Q: What does HSE06 hybrid DFT give for KSbSeTe in R3m?
A: The calculated band gap is 1.30 eV.

Task: estimate the DFT-LDA result for Ni3Zn in I4/mmm.
Answer: calculated band gap 0.00 eV

Q: What does HSEsol give for InSbTe4 in P-1?
A: The calculated band gap is 0.00 eV.

Task: estimate the DFT-LDA result for MoB3 (molybdenum triboride) in R-3m.
Answer: calculated band gap 0.00 eV

Q: What does DFT (PBEsol) give for Y7LuC3N in R3m (under 3 GPa pressure)?
A: The calculated band gap is 0.00 eV.

Task: estimate the HSEsol result for V2GaC in P63/mmc.
Answer: calculated band gap 0.00 eV

Task: estimate the r2SCAN meta-GGA result for Pb4CdTe5 in I4/mmm ((001)-plane biaxial strain: -1%).
Answer: calculated band gap 0.48 eV

Q: What does HSE06+D3(BJ) give for P4SO6 in P21/c?
A: The calculated band gap is 4.60 eV.

Q: What does evGW0@r2SCAN give for ZrPtS4 in P2/m (+1% [001] uniaxial strain, lateral dimensions fixed)?
A: The calculated band gap is 1.74 eV.

Task: estimate the DFT (PBEsol) result for ordered InP0.5Sb0.5 in P-4m2.
Answer: calculated band gap 0.00 eV

Q: What does HSE06 hybrid DFT give for CuInSnS4 in Imma?
A: The calculated band gap is 1.34 eV.
Measurements on CuInSnS4 (alloy, Fd-3m) find a band gap of 1.52 eV (UV-vis-NIR spectroscopy).

Task: estimate the DFT-LDA result for TlSe-type In0.5Ga0.5Te (+3% [100] uniaxial strain, lateral dimensions fixed).
Answer: calculated band gap 0.00 eV

Task: estimate the DD-r2SCANH result for chalcopyrite silver aluminum ditelluride (under 3 GPa pressure).
Answer: calculated band gap 2.52 eV
Experimentally, AgAlTe2 (I-42d) at ambient pressure has a band gap of 2.27 eV (300 K, room-temperature measurement quoted from Tell et al.).

Task: estimate the TASK result for C11H7N in P21.
Answer: calculated band gap 3.22 eV

Task: estimate the SCAN+rVV10 result for Pt7Al in Fm-3m (+2% uniaxial strain along [111]).
Answer: calculated band gap 0.00 eV

Q: What does r2SCAN meta-GGA give for Mo2Si in I4/mcm?
A: The calculated band gap is 0.00 eV.

Task: estimate the DD-r2SCANH result for C5H8Te3 in C2/c.
Answer: calculated band gap 2.17 eV

Q: What does HSE06 hybrid DFT give for Ga2Al2BP5 in R3m?
A: The calculated band gap is 1.74 eV.

Q: What does WC give for ordered ScZn2.5Hg0.5 in Amm2 (using the Sc2Zn5In cell parameters)?
A: The calculated band gap is 0.00 eV.

Task: estimate the HSE06 hybrid DFT result for InCdGaF6 in P312.
Answer: calculated band gap 3.52 eV

Q: What does HSE06+D3 give for C16H4Cl4N4 in P-1 (under 1.5 GPa pressure)?
A: The calculated band gap is 2.29 eV.

Task: estimate the HISS result for Y3MnAl3SiGe in P-6 (ferromagnetic (10-11) planes stacked antiferromagnetically).
Answer: calculated band gap 0.00 eV

Q: What does r2SCAN-L give for SnSe3 in P4/nmm (remark: doubtful: it relaxed to a cell whose proportions differ from the given one's by over 8%)?
A: The calculated band gap is 0.00 eV.

Q: What does DD-r2SCANH give for C8H12N4 in P-1 (under 2 GPa pressure)?
A: The calculated band gap is 6.86 eV.

Q: What does HSE06 hybrid DFT give for Sn2Cr3Te8 in C2/m?
A: The calculated band gap is 0.00 eV.

Task: estimate the HSE06 hybrid DFT result for InGa6As6Sb in R3m (under 4 GPa pressure).
Answer: calculated band gap 0.66 eV

Q: What does DFT (PBEsol) give for LaAsSb in P4/nmm?
A: The calculated band gap is 0.00 eV.

Q: What does B1WC give for SeO2 (selenious anhydride) in P212121 (+3.6% [100]/[001] shear strain)?
A: The calculated band gap is 4.67 eV.

Q: What does HSE06 hybrid DFT give for Pt4S6SeTe in P3m1 (remark: doubtful)?
A: The calculated band gap is 0.31 eV.

Q: What does HSE06+D3(BJ) give for C2N2Se2 in P212121?
A: The calculated band gap is 3.30 eV.

Q: What does HSE06 hybrid DFT give for Al3N2As in I-4m2 ((001)-plane biaxial strain: +0.75%)?
A: The calculated band gap is 0.39 eV.

Task: estimate the evGW0@PBEsol result for Al4CO4 (aluminium tetraoxycarbide) in Cmc21.
Answer: calculated band gap 6.00 eV